Formula	Space group	Case	Method	Remark	Result	experiment
BN	P-6m2	sheet, 2 layers	PBE	-	computed energy gap 4.49 eV	BN (P-6m2): optical gap = 5.83 eV (film, 1 layer, UV-vis absorption)
ordered Hf0.5Zr0.5O2	C2/m	-	PBE	-	modulus of rigidity (Hill average) 43.71 GPa; modulus of elasticity (Hill average) 121.1 GPa; ν_H 0.385; longitudinal sound velocity v_l (polycrystalline) 6.053 km/s; transverse acoustic velocity v_T in polycrystalline form 2.615 km/s; Debye temperature from elastic constants 361.1 K	-
NiPtSi2 (110)	P4mm	6.9 Å film	PBE	doubtful	DOS within ~0.2 eV of E_F 0.248 states/eV per atom	-
theta-Al2Cu	I4/mcm	(100) surface, 12.1 Å film	PBEsol	doubtful	DOS within ~0.2 eV of E_F 0.376 states/eV per atom	-
AlNbO4	Pbcn	-	r2SCAN	-	a-axis length 4.478 Å; cell parameter along the b axis 11.30 Å; unit-cell parameter c 4.759 Å	-
AgPS3 (110)	C2/m	22.6 Å film	PBE0@PBE	-	computed minimum direct band gap 3.465 eV	-
CuNiZn2	Pmmm	Fe-for-Ni substitution (Fe_Ni), under -2.4% of biaxial strain in the (010) plane ({001} on the underlying tetragonal axes), 1 in 8	SevenNet-0 (machine-learned potential)	-	substitutional energy 0.75 eV	-
Hg2Mg3S4Se (11-20)	R3m	4.1 Å film	RPBE	-	conduction band minimum below the vacuum level 3.33 eV	-
hexagonal GaMn3 (0001)	-	6.3 Å film	PBEsol	not the ground state; doubtful: the cells may be in different spin or electronic states, so their differences needn't come from the stated change	magnetic moment per atom 0.81 μB/atom	-
ilmenite-type ZnTiO3	R-3	(10-11) surface, 8.4 Å film	HSE06	-	conduction band minimum below the vacuum level 3.35 eV	-
F8Mn3Zn	P2/m	-	PBEsol	-	maximum atom-resolved spin moment 4.499 Bohr magnetons	-
ordered Mg0.75Zn0.25O	Pm-3m	-	PBE0	-	computed largest energy gap near the Fermi level 4.909 eV; computed E_gap (HOMO-LUMO) 4.909 eV	-
AlAs3Ga2 (100)	I-4m2	8.1 Å film	HSEsol	-	conduction band minimum below the vacuum level 3.84 eV	-
CoNiGeSi	P21/m	(001) surface, 11.7 Å film	MACE-MPA-0 (machine-learned potential)	-	surface energy per unit area 1.38 J m⁻²	-
AlAsGa5Sb5	Pmm2	neutral Ga self-interstitial (Ga_i), 24-atom cell, from the pure elements	r2SCAN	doubtful: it includes the strain energy of another functional's geometry	formation enthalpy 1.96 eV	-
AlGaO3	R3c	In-for-Ga substitution (In_Ga), 1 in 8	LAK	doubtful: it includes the strain energy of another functional's geometry	substitutional energy 1.15 eV	-